When lanthanum cobalt boride (LaCo2B2) (I4/mmm, No. 139) (at 6 GPa) is calculated with CHGNet 0.3.0 (machine-learned potential), the mean atomic volume is 12.4 Å³/atom.
We ran vdW-DF2 on barium tantalum oxide (Ba2Ta2O7) (Imma, No. 74) (+3.6% shear strain between [001] and [010]) and found that its strain energy is 5.626 meV per atom and its tangential stress is 3.164 GPa.
We ran r2SCAN on AlGaNAs (R3m, No. 160) (remark: without LO-TO splitting) and found that its ω_max(Γ) is 681 1/cm.
We ran MS1 on lanthanum copper sulfide (LaCuS2) (P-421m, No. 113) and found that its mean atomic volume is 23.3 Å³/atom. Measurements on LaCuS2 (P21/c) find a volume of 20.86 Å³/atom (diffraction).
We ran HSE06 on MgZrCo4 (F-43m) and found that its ΔEf is -0.20 eV per atom.
When Mg2Cd4TeSSe4 (C2/m) is calculated with WC (remark: doubtful: it includes the strain energy of another functional's geometry), the ΔEf is -0.69 eV per atom.
When tin tantalum niobium oxide (SnTaNbO6) (Cm, No. 8) (-0.5% biaxial strain in the (001) plane) is calculated with LDA, the mean atomic volume is 13.9 Å³/atom.
When Lu3YSb2Te2 (Cm, No. 8) is calculated with PBEsol, the ΔEf is -1.17 eV per atom.
When Ti3CrN4 (Pm-3m) is calculated with r2SCAN, the mean atomic volume is 9.3 Å³/atom.
We ran PBEsol on CdIr2Sn2 (P-3m1) (+1% biaxial strain in the (0001) plane) (remark: without LO-TO splitting) and found that its ω_max(Γ) is 200 1/cm.
When strontium barium sulfide (Sr4BaS5) (I4/mmm, No. 139) is calculated with r²SCAN+D4 (remark: doubtful: it includes the strain energy of another functional's geometry), the ΔEf is -2.51 eV per atom.
We ran vdW-DF-cx on Ti2PdNiZn2In2 (P-4m2) (on the lattice of Zr2PdNiZn2In2) and found that its density of states N(E) averaged over approximately EF ± 0.2 eV is 0.570 states/eV per atom.
We ran optPBE-vdW on magnesium cadmium zinc oxide (MgCd2Zn2O5) (R3m, No. 160) (+2% biaxial strain in the (10-10) plane) and found that its mean atomic volume is 14.4 Å³/atom.
We ran PBEsol on Y3Ru2Pt intermetallic (P4/mmm, No. 123) and found that its ρ(300 K) is 7.1 micro-ohm cm.
When TiSiC2 (R3m, No. 160) is calculated with r²SCAN+D3(BJ) (remark: without LO-TO splitting), the ω_max(Γ) is 838 1/cm.
We ran PBEsol on HfSiO4 (I41/amd, No. 141) (-2% uniaxial strain along [110]) and found that its lowest zone-center optical phonon frequency (negative if imaginary) is 129.7 1/cm, its direction-averaged lattice contribution to the thermal conductivity at 300 K is 19.56 W/m·K, its lattice thermal conductivity κ⊥ (normal to c) at 300 K is 19.20 W/m·K, its phonon thermal conductivity along the c-axis at 300 K is 20.27 W/m·K and its mean phonon thermal conductivity κph at 300 K, excluding phonon-isotope scattering is 19.68 W/m·K. Experimentally, unstrained HfSiO4 (I41/amd) has a thermal conductivity of 11 W/(m K) (polycrystal, 295 K).